Calculations on Sc₂CdO₄ (R3m) (fixed Sc₂ZnO₄ cell) with r2SCAN meta-GGA yield a calculated smallest direct gap of 2.953 eV.

With r2SCAN+SOC, we obtain for TaNb₂W₂V (Cmmm) a density of states within about 0.2 eV of the Fermi level of 1.028 states/eV per atom.

With r2SCAN+D3(BJ), we obtain for HfSnTe₄ (P3m1) a calculated band gap of 0.0 eV.

Calculations on MgV2O6 (Amm2) with r2SCAN+D3(BJ) yield a volume of 15 Å³ per atom. As measured, MgV2O6 (C2/m) has a volume of 11.28 Å³/atom (diffraction).

Calculations on BaTiP₂O₈ (P3̄m1) with r2SCAN+D3(BJ) yield a lowest optical phonon at the zone centre (negative if imaginary) of -100.2 cm⁻¹, a mean electronic relative permittivity of 3.415, a long-wavelength refractive index (mean over directions) of 1.848 and a birefringence (extraordinary less ordinary index) of -0.061.

With SCAN+rVV10, we obtain for B4P2AsSb (Amm2) (remark: doubtful) a mean electron mass of 0.39 electron masses.

With DFT-LDA, we obtain for RbLiWO4 (I-4) (-3.6% uniaxial strain along [001], other dimensions held) a lowest optical phonon at the zone centre (negative if imaginary) of 89.34 cm⁻¹.

Calculations on In4AlP4Sb (Imm2) with r2SCAN meta-GGA yield a volume of 26 Å³ per atom.

With r2SCAN meta-GGA, we obtain for Y₃ZrO (Pm3̄m) a volume of 23 Å³ per atom.

Calculations on Sc₂TiSnO₇ (Cm) with MACE-MPA-0 (machine-learned potential) (remark: without LO-TO splitting) yield a top optical phonon of 861 cm⁻¹.

With r2SCAN meta-GGA, we obtain for La₂AgAuIn₂Ga₄ (C2) an energy of formation of -0.6 eV per atom.

With SevenNet-l3i5 (machine-learned potential), we obtain for Ca4Ag3AuAs4 (Imm2) a lowest optical phonon at the zone centre (negative if imaginary) of -51.83 cm⁻¹.

With PBEsol+D3(BJ), we obtain for SrAl2S4 (I422) (+1.6% biaxial strain in the (110) plane) (remark: without LO-TO splitting) a top optical phonon of 509 cm⁻¹.

Calculations on RbLaSTe (R3m) with r2SCAN meta-GGA yield a density of 4.464 g/cm³, a mean distance to the nearest neighbour of 3.153 Å, a lattice constant a of 4.506 Å, a lattice constant c of 24.37 Å and a mean distance from the Rb site to its 6 nearest neighbours of 3.548 Å.

Calculations on Ta₂MoSi₆ (C222) with r2SCAN meta-GGA yield a volume of 14 Å³ per atom.

Calculations on In4NP2As (Pmm2) with OFR2 yield a volume of 23 Å³ per atom.

Calculations on Rb₂Sc₂F₄Br₃Cl (I4mm) with HSE06 hybrid DFT yield a bulk modulus of 41 GPa.

Calculations on ZrMoGe₂Sb₂ (P4mm) with DFT (PBEsol) yield a density of states within about 0.2 eV of the Fermi level of 0.393 states/eV per atom, a shear modulus (Hill average) of 81.58 GPa, a Young's modulus (Hill average) of 201.4 GPa, an elastic constant C11 of 199.7 GPa, an elastic constant C12 of 93.32 GPa and an elastic constant C13 of 75.83 GPa.

With PET-OMAD-S (machine-learned potential), we obtain for Mg4TaVAs6 (Cm) a volume of 25 Å³ per atom.

With r2SCAN meta-GGA, we obtain for Co₂PdSn₄ (R3̄m) (ε_biax = +2.25% in the (0001) plane, all other strains zero) a density of states within about 0.2 eV of the Fermi level of 0.631 states/eV per atom, an energy relative to the unstrained cell of 14.86 meV/atom and a mean in-plane stress, positive in tension of 5.276 GPa.

Calculations on Ta₂NbC₃ (P4/nmm) with HSE06 hybrid DFT yield a calculated band gap of 0.0 eV.

Calculations on BeTe (P4₂/mnm) (+2% [110] uniaxial strain, lateral dimensions fixed) with r2SCAN meta-GGA yield a calculated band gap of 2.3 eV. Experimentally, unstrained BeTe (F-43m) has a band gap of 2.8 eV (indirect).

With DFT (PBEsol), we obtain for HfWTi₂Si₄ (Pmm2) a bulk modulus of 158 GPa.

Calculations on PbCl4 (I-42m) (at 1.5 GPa) with sX-LDA yield a calculated band gap of 2.4 eV.